DFT results

monoclinic C$_{16}$H$_{12}$N$_{8}$Zn (C2/c, no. 15); r2SCAN+rVV10; theoretical band gap: 3.86 eV
orthorhombic YbPdGe (ytterbium palladium germanide) (Imm2, no. 44); HSE; theoretical band gap: 0.00 eV; vs lab value: band gap = 0 eV (a metal, no gap)